Computed values

Fe2O3 (space group R-3c) was studied in PBEsol, where its cell volume per atom equals 8 Å³ per atom. In the lab, Fe2O3 (C2/c) shows a volume of 10.07 Å³/atom (293 K, diffraction).